Compound & Symmetry & System & Method & Calculated Eg^dir [eV] & experiment \\
\hline
GdFeO3-type BaZrS3 & - & - & revTPSS & 1.09 & band gap 1.78 eV (powder, diffuse reflectance) \\
RbAuI3 & C2/m & using the r2SCAN-rVV10 relaxed structure & LC-ωPBE & 4.59 & - \\